Simulation summary

* hcp cadmium: r2SCAN electronic DOS in a window of about ±0.2 eV centered on the Fermi energy 0.202 states/eV per atom, ⟨vF⟩ 15.11 10⁵ m/s
* ZnCo in Pm-3m: LDA elastic stiffness coefficient c11 268.5 GPa, elastic stiffness coefficient c12 191.0 GPa, elastic stiffness coefficient c44 161.0 GPa, Hill-averaged Poisson ratio 0.315
* Mn2GaAl2Ge in P4mm, -0.8% biaxial strain in the (001) plane: PBE a-axis lattice constant 3.842 Å, c-axis lattice parameter 6.056 Å, ρ_calc 5.688 g cm⁻³, mean NN distance 2.563 Å, shortest Ga nearest-neighbour distance 2.569 Å, distance from gallium to the furthest atom in its first coordination sphere 2.718 Å
* platinum (Pt): rSCAN atomic volume 15.4 Å³ per atom; vs expt.: volume = 15.08 Å³/atom (diffraction)
* ordered MoSe₁.₅Te₀.₅ in P3m1, -1.2% biaxial strain in the (0001) plane: GLLB-SC direction-averaged hole mass mh (harmonic mean) 1.431 m_0
* ordered AlAs₀.₈₇₅Sb₀.₁₂₅ in Pm, -2.4% uniaxial strain along [010]: GFN1-xTB (tight binding) atomic volume 21.8 Å³ per atom
* ZrSSe in P3m1: MACE-MPA-0+D3(BJ) (machine-learned potential) (remark: without LO-TO splitting) ω_max(Γ) 302 cm^-1
* hübnerite (manganese tungstate), no spin: PBEsol a-axis lattice constant 4.508 Å, b 5.482 Å, c-axis lattice parameter 4.743 Å, ρ_calc 8.578 g cm⁻³, mean NN distance 1.903 Å; vs expt.: MnWO4 (P2/c): a = 4.83, b = 5.76, c = 4.998 Å (300 K, neutron powder diffraction, on the paper's own axes); MnWO4 (huebnerite, P2/c): density = 7.1 g/cm³
* Mg2AsBr in R-3m, -0.5% biaxial strain in the (10-10) plane: PBE strain energy 0.208 meV/atom, mean in-plane normal stress in the tension-positive convention -0.278 GPa
* MgCuZn₂O₄ in Cm: MACE-MPA-0 (machine-learned potential) lowest zone-center optical phonon frequency (negative if imaginary) 84.69 cm^-1
* Cd2SSe in P3m1: PBEsol atomic volume 26.5 Å³ per atom
* PtSTe in Cm, +1.5% uniaxial strain along [010]: PBEsol distance from tellurium to the furthest atom in its first coordination sphere 2.680 Å, mean ε_trans -0.702 %
* Lu₃AsSe₃ in R3m: PET-OMat-S (machine-learned potential) G_VRH 26.65 GPa, isotropic Young's modulus in the Voigt–Reuss–Hill (VRH) scheme 67.95 GPa, elastic stiffness coefficient c11 97.12 GPa, elastic stiffness coefficient c12 26.25 GPa, elastic stiffness coefficient c13 36.59 GPa, elastic stiffness coefficient c33 64.11 GPa
* ordered Na₀.₅Li₀.₅Ta₀.₅Nb₀.₅O₃ in R3: HSE06@PBE calculated Eg 5.10 eV
* ordered CsCuBr₁.₅Cl₁.₅ in Fmm2, on the lattice of Cs2Au2Br3Cl3: PBEsol (remark: doubtful) calculated Eg 0.51 eV
* ordered BaZr₀.₅Ti₀.₅O₃ in P4/mmm, -1.5% uniaxial strain along [001]: PBEsol mean ε_trans 0.349 %